DFT results

| Compound | Symmetry | System | Method | Remark | Result | lab value |
|---|---|---|---|---|---|---|
| FrTl2Cl3 | I4/mmm | - | HSE06+BSE | - | binding energy of the first direct exciton 0.719 eV; lowest bright exciton energy 3.443 eV; RI at 589 nm (incl. excitons) 2.100 | - |
| Sc2H2ClBr3 | P3m1 | - | HSE06+BSE | - | binding energy of the first direct exciton 0.541 eV; lowest bright exciton energy 3.312 eV; RI at 589 nm (incl. excitons) 2.451 | - |
| BaZrF6 | Cmme | - | HSE06+BSE | - | binding energy of the first direct exciton 2.405 eV; lowest bright exciton energy 6.778 eV; RI at 589 nm (incl. excitons) 1.636 | - |
| strontium carbonate (SrCO3) | P21/m | - | HSE06+BSE | - | binding energy of the first direct exciton 2.572 eV; RI at 589 nm (incl. excitons) 1.730 | SrCO3 (Pnma): refractive index = 1.61 (at 589 nm) |
| cadmium cyanamide (CdCN2) | I-4m2 | - | HSE06+BSE | - | binding energy of the first direct exciton 0.958 eV; lowest bright exciton energy 3.343 eV; RI at 589 nm (incl. excitons) 1.957 | - |
| scandia (Sc2O3) | C2/m | - | HSE06+BSE | - | binding energy of the first direct exciton 0.574 eV; lowest bright exciton energy 5.152 eV; RI at 589 nm (incl. excitons) 2.138 | Sc2O3 (Ia-3): refractive index = 1.88 (at 550 nm) |
| rubidium hydrosulfide (RbHS) | P21/m | - | HSE06+BSE | - | binding energy of the first direct exciton 0.742 eV; lowest bright exciton energy 3.496 eV; RI at 589 nm (incl. excitons) 1.892 | - |
| YFCl2 | C2/c | - | HSE06+BSE | - | binding energy of the first direct exciton 0.890 eV; lowest bright exciton energy 5.471 eV; RI at 589 nm (incl. excitons) 1.968 | - |
| strontium peroxide (SrO2) | Cmcm | - | HSE06+BSE | - | binding energy of the first direct exciton 2.551 eV | - |
| AlSiO3 | P-31m | - | HSE06+BSE | - | binding energy of the first direct exciton 1.004 eV; lowest bright exciton energy 4.582 eV; RI at 589 nm (incl. excitons) 1.877 | - |
| methane (CH4) | I-43m | at 1 GPa | HSE06+BSE | - | binding energy of the first direct exciton 1.741 eV; lowest bright exciton energy 7.959 eV; RI at 589 nm (incl. excitons) 1.580 | - |
| PdFr2H6 | Fm-3m | at 3 GPa | HSE06+BSE | - | binding energy of the first direct exciton 0.984 eV; RI at 589 nm (incl. excitons) 2.041 | - |
| gallium niobate (GaNbO4) | F-43m | - | HSE06+BSE | - | binding energy of the first direct exciton 2.473 eV; lowest bright exciton energy 4.346 eV; RI at 589 nm (incl. excitons) 1.711 | - |
| potassium hexafluoroantimonate (KSbF6) | R-3 | - | HSE06+BSE | - | binding energy of the first direct exciton 3.303 eV; lowest bright exciton energy 5.038 eV; RI at 589 nm (incl. excitons) 1.495 | - |
| BeO | P42/mnm | +1% biaxial strain in the (110) plane | G0W0+BSE | - | binding energy of the first direct exciton 0.713 eV; RI at 589 nm (incl. excitons) 1.706 | unstrained BeO (hexagonal, P63mc): refractive index = 1.719 (293 K); unstrained BeO (wurtzite, P63mc): exciton binding energy = 175 meV |
| SrThBr6 | R-3 | -1% biaxial strain in the (0001) plane | HSE06+BSE | doubtful | binding energy of the first direct exciton 1.592 eV; lowest bright exciton energy 4.018 eV; RI at 589 nm (incl. excitons) 1.981 | - |
| YClI2 | C2/m | - | HSE06+BSE | - | binding energy of the first direct exciton 1.070 eV; lowest bright exciton energy 3.246 eV; RI at 589 nm (incl. excitons) 2.106 | - |
| RbK2ScCl6 | R-3 | - | HSE06+BSE | - | binding energy of the first direct exciton 2.373 eV; lowest bright exciton energy 3.902 eV; RI at 589 nm (incl. excitons) 1.740 | - |
| Mg4S5O3 | R3 | - | HSE06+BSE | - | binding energy of the first direct exciton 0.837 eV | - |
| cubic aluminium fluoride | - | - | G0W0+BSE | - | binding energy of the first direct exciton 1.985 eV | - |
| potassium hydrogen difluoride (KHF2) | R-3m | - | HSE06+BSE | - | binding energy of the first direct exciton 2.547 eV; lowest bright exciton energy 6.636 eV; RI at 589 nm (incl. excitons) 1.373 | KHF2 (I4/mcm): refractive index = 1.327 (at 589 nm, least principal value) |
| Al2O3 | Cmc21 | +1% biaxial strain in the (001) plane | HSE06+BSE | - | binding energy of the first direct exciton 0.936 eV; lowest bright exciton energy 4.982 eV; RI at 589 nm (incl. excitons) 1.649 | unstrained Al2O3 (R-3c): exciton binding = 0.13 eV (from a model of the critical points, by vacuum ultraviolet spectroscopy); unstrained Al2O3 (sapphire, R-3c): refractive index = 1.7 (approximate) |
| aluminum niobate (AlNbO4) | P2/c | - | HSE06+BSE | - | binding energy of the first direct exciton 0.863 eV; lowest bright exciton energy 4.083 eV; RI at 589 nm (incl. excitons) 2.239 | - |
| SnSi3O8 | P3 | - | HSE06+BSE | - | binding energy of the first direct exciton 1.904 eV; lowest bright exciton energy 3.935 eV; RI at 589 nm (incl. excitons) 1.543 | - |
| thortveitite (Sc2Si2O7) | C2/m | at 3 GPa | HSE06+BSE | - | binding energy of the first direct exciton 1.150 eV; lowest bright exciton energy 5.922 eV; RI at 589 nm (incl. excitons) 1.878 | Sc2Si2O7 (thortveitite, C2/m) at ambient pressure: refractive index = 1.756 (single crystal, at 589 nm, least principal value) |
| RbCsBr2 | R-3m | at 3 GPa | HSE06+BSE | - | binding energy of the first direct exciton 0.694 eV; lowest bright exciton energy 5.180 eV; RI at 589 nm (incl. excitons) 1.835 | - |
| AlB2N3 | Imm2 | - | HSE06+BSE | - | binding energy of the first direct exciton 0.290 eV; RI at 589 nm (incl. excitons) 2.121 | - |
| TiAg3F7 | R3m | ε_[11-20] = +2%, uniaxial | HSE06+BSE | - | binding energy of the first direct exciton 1.074 eV; lowest bright exciton energy 2.438 eV | - |
| RbN3 | R-3m | - | G0W0+BSE | - | binding energy of the first direct exciton 3.789 eV; lowest bright exciton energy 6.104 eV; RI at 589 nm (incl. excitons) 1.515 | - |
| Hf2ZrCaO7 | C2 | (001) plane strained biaxially by +2%, remaining dimensions unchanged | HSE06+BSE | - | binding energy of the first direct exciton 0.963 eV; lowest bright exciton energy 5.261 eV; RI at 589 nm (incl. excitons) 2.010 | - |
| Cs2Na3LiF6 | C2 | - | HSE06+BSE | - | binding energy of the first direct exciton 1.525 eV; lowest bright exciton energy 6.594 eV; RI at 589 nm (incl. excitons) 1.547 | - |
| CdRb2F2I2 | I4/mmm | under biaxial strain of -1% in the (001) plane | HSE06+BSE | - | binding energy of the first direct exciton 0.669 eV; lowest bright exciton energy 2.999 eV; RI at 589 nm (incl. excitons) 1.989 | - |